First-principles data

When BaSrZrGeO₆ (F4̄3m) is calculated with DFT-r2SCAN, the length of lattice vector a is 8.016 Å.

When the (112̄0) facet of CsICl₂ (cesium dichloroiodide) (R3̄m) (t_film = 6.0 Å) is calculated with HSE06@PBE, the ionisation energy is 6.74 eV.

When Bi₃Sb (Fm3̄m) is calculated with DFT-PBEsol (remark: doubtful), the DOS near E_F (about ±0.4 eV) is 0.607 states/eV per atom.

We ran PBE+D3(BJ) on Sb4Se3STe2 (Pm) and found that its E_f is -0.20 eV/atom.

We ran DFT (LDA) on a platinum substitutional on copper (PtCu) in θ-Al₂Cu (I4/mcm) (Pt doping level: 25%) and found that its DOS near E_F (about ±0.4 eV) is 0.328 states/eV per atom.

We ran DFT-PBE on KNaTaNbO₆ (Pmmm) and found that its average volume per atom is 12.8 A^3/atom.

We ran SevenNet-l3i5 (machine-learned potential) on the neutral cesium self-interstitial (Csᵢ) in Cs₂GeCl₆ (cesium hexachlorogermanate) (Fm3̄m) (36-atom host supercell, chemical potentials taken from the elemental phases) and found that its E_f is -1.89 eV.

We ran PBE+D3(BJ) on a silicon substitutional on gallium (SiGa) (site 1 of 3) in InGa₃S₄ (P3m1) (1-in-12 replacement) and found that its calculated HOMO-LUMO gap is 0.000 eV.

When the (111) facet of Ti₃Ag (Pm3̄m) (t_film = 7.0 Å) is calculated with DFT-PBEsol, the mean distance to the closest neighbouring atom is 2.816 Å, the extent of the slab's atomic coordinates along the surface normal is 4.627 Å and the minimum atomic pair distance r_min is 2.809 Å.

When a carbon substitutional on nitrogen (CN) (site 3 of 4) in α-silicon nitride (1-in-16 replacement) is calculated with DFT-PBEsol (remark: doubtful: it includes the strain energy of another functional's geometry), the ΔE_sub is 3.94 eV.

We ran DFT-r2SCAN on the (110) surface of B2 CoAl (Pm-3m) (10.0 Å film) and found that its DOS near E_F (about ±0.2 eV) is 0.541 states/eV per atom.

When LaBi₂Pb (P4/mmm) is calculated with r²SCAN+SOC (remark: doubtful: it includes the strain energy of another functional's geometry), the ΔH_mix relative to LaPb₃ (Pm3̄m) and LaBi₃ (Pm3̄m) is -17.25 meV/atom.

When the (100) facet of Ni₂MnGa (I4/mmm) (t_film = 5.7 Å) is calculated with DFT-PBE, the γ_surf is 1.73 J m-2.

We ran PBEsol+D3 on a neutral Ga-on-Al antisite (site 2 of 3) in GaAl3O6 (R3) (40-atom cell, from the pure elements) (remark: doubtful: it includes the strain energy of another functional's geometry) and found that its E_f is 2.86 eV.

When a zinc substitutional on magnesium (ZnMg) in MgAl₄ (P1̄) (1-in-7 replacement) is calculated with PBE+D3(BJ) (remark: doubtful: it includes the strain energy of another functional's geometry), the ΔE_sub is -0.09 eV.

We ran DFT-r2SCAN on the (001) facet of tetragonal CuZr₂ (t_film = 22.1 Å) and found that its vacuum work function is 3.79 eV.

We ran HSE06@PBE on a neutral Y vacancy in M'-YTaO4 (P2/c) (24-atom cell) and found that its calculated maximum gap around the Fermi energy is 3.362 eV, its calculated HOMO-LUMO gap is 1.014 eV, its total spin magnetic moment of the cell is 3 μ_B and its largest atomic spin magnetic moment is 0.311 μ_B. In experiments on YTaO4 (P2/c), the optical gap is 5.1 eV (at an unstated temperature, from absorption and luminescence, on a powder).

When CdHgIr₂O₆ (Amm2) is calculated with DFT (LDA) (remark: doubtful), the DOS near E_F (about ±0.4 eV) is 0.566 states/eV per atom.

We ran optB88-vdW on the (112̄0) facet of TiTaCAl (R3m) (t_film = 7.7 Å) (remark: doubtful: it includes the strain energy of another functional's geometry) and found that its γ_surf is 2.65 J m-2.

When PtSSe (P3m1) is calculated with PBE+D3(BJ), the length of lattice vector a is 3.675 Å and the cell length c is 18.97 Å.

We ran PET-OMat-S (machine-learned potential) on a phosphorus substitutional on selenium (PSe) in MoSeTe (P3̄m1) (1-in-8 replacement) (remark: doubtful: it includes the strain energy of another functional's geometry) and found that its ΔE_sub is 1.01 eV.

We ran DFT-PBEsol on the (112̄0) facet of Ga₃Al₂NP₄ (R3m) (t_film = 3.7 Å) and found that its calculated bandgap is 2.26 eV.

We ran PBE+D3 on an antimony substitutional on silicon (SbSi) in orthorhombic magnesium silicon nitride (Pna2₁) (1-in-8 replacement) and found that its total spin magnetic moment of the cell is 1 μ_B and its largest atomic spin magnetic moment is 0.421 μ_B.

We ran DFT-PBEsol on the (112̄0) facet of TiO₂ (titanium dioxide) (P6₂22) (t_film = 9.5 Å) and found that its EA is 4.22 eV. In the lab, TiO2 (rutile, P42/mnm) shows an electron affinity of 3.9 eV (approximate).

When SnGeSi₄ (Cm) is calculated with PET-OMAD-S (machine-learned potential), the compression modulus is 73 GPa.

We ran SevenNet-l3i5 (machine-learned potential) on GaAl₅N₆ (P31m) and found that its average volume per atom is 10.8 A^3/atom.

When Ni2GeSi (Pmc21) is calculated with DFT (LDA) (remark: doubtful: it includes the strain energy of another functional's geometry), the E_f is -0.40 eV/atom.

We ran DFT-PBEsol on a (110) surface slab of CaAu₂Cd (roughly 7 Å in thickness, outermost Ca sites occupied by Ag) and found that its vacuum work function is 4.53 eV.

We ran DFT-PBE on the (112̄0) facet of ScZnInO₄ (R3m) (t_film = 5.2 Å) and found that its ionisation energy is 5.38 eV.

When AlGa₃O₆ (Cm) is calculated with DFT-PBE, the average volume per atom is 10.6 A^3/atom.

When Ge substituting for As (site 1 of 4) in NbMo3As4 (Pm) (under -1% of biaxial strain in the (001) plane (on the ordered crystal's own axes), 1 in 16) is calculated with DFT-PBEsol, the ΔE_sub is 0.43 eV.

We ran PW91 on neutral antisite nickel on the aluminum sublattice (NiAl) in NiCuAl₂ (P4/mmm) (32-atom host supercell, chemical potentials taken from the elemental phases) (remark: doubtful: it includes the strain energy of another functional's geometry) and found that its E_f is 0.41 eV.